Calculated properties

Q: What does PBE+D3(BJ) give for WMoS<sub>2</sub>Se<sub>2</sub> (space group Pm)?
A: The theoretical bandgap energy is 0.76 eV.
When WMoS2Se2 (alloy, P63/mmc) is measured, the optical gap is 1.74 eV (nanostructure, UV-Vis absorbance).